Simulation summary

At the r2SCAN+D4 level, Ba2Cd in I4/mmm shows a computed band gap E_g of 0.00 eV. As measured, AgCeGe (P63mc) has an ordered moment of 1.6 μB (for Ce, neutron powder diffraction). According to DFT (r2SCAN), hexagonal AgCeGe in #186 has a maximum local spin moment of 0.755 Bohr magnetons. According to DFT (r2SCAN), FeRhPt in I4mm (remark: not the ground state) has a computed band gap E_g of 0.00 eV. At the MACE-MPA-0 (machine-learned potential) level, monoclinic Rh2Ti in #12 shows a formation energy per atom of -0.69 eV/atom. At the r2SCAN+D3(BJ) level, a 2D form of NbSeTe (two monolayers stacked with a 180° twist, selenium above niobium) (remark: doubtful) shows a work function of 5.19 eV. According to hybrid DFT (HSE06), tetragonal CaPPd2Si in #107 has a computed band gap E_g of 0.00 eV. At the DFT (r2SCAN) level, TiSnS4 in P2221 (2 + 2 superlattice) shows a volume of 26.9 A^3/atom. At the DFT (r2SCAN) level, trigonal HfP2Rh2 in #164 shows a lattice constant a of 3.846 angstrom, a c-axis lattice parameter of 6.040 angstrom, a ρ of 9.576 g/cc, a mean nearest-neighbour distance of 2.380 angstrom and a mean P–neighbor distance (7 nearest neighbors) of 2.482 angstrom. According to DFT (PBEsol), tetragonal CoMoTi2 in #123 has a total magnetic moment per atom of 0.08 Bohr magnetons per atom. According to DFT (LDA), tetragonal Al2LaO6Y in #123 ((2+2) SL) has a formation energy per atom of -3.68 eV/atom. At the DFT (PBEsol) level, tetragonal Co3GaSc2Zr2 in #123 ((4+4) SL) shows a total magnetic moment per atom of 0.02 Bohr magnetons per atom. At the PET-OMat-S (machine-learned potential) level, orthorhombic AlPtY2 in #38 (remark: doubtful: it relaxed to a cell whose proportions differ from the given one's by over 8%) shows a volume of 23.7 A^3/atom. According to DFT (PBEsol), CdZn2BiSb in P3m1 (1 + 1 superlattice) has a volume of 24.3 A^3/atom. At the r2SCAN+D3(BJ) level, trigonal Pt2S2SeTe in #156 ((2+2) SL) shows a volume of 20.2 A^3/atom. According to DFT (PBEsol), Zr4Mn3Rh in P4/mmm has a R(589 nm) of 57.88 %, a refractive index at a wavelength of 193 nm of 0.940 and an extinction coefficient at 193 nm of 2.722. According to DFT (PBEsol), TbYCuInC in Pmmm (3 + 3 superlattice) has a near-Fermi-level density of states (DOS, window half-width ≈ 0.4 eV) of 1.812 states/eV per atom, a spin polarisation near the Fermi level of -61.40 % and a maximum local spin moment of 5.900 Bohr magnetons.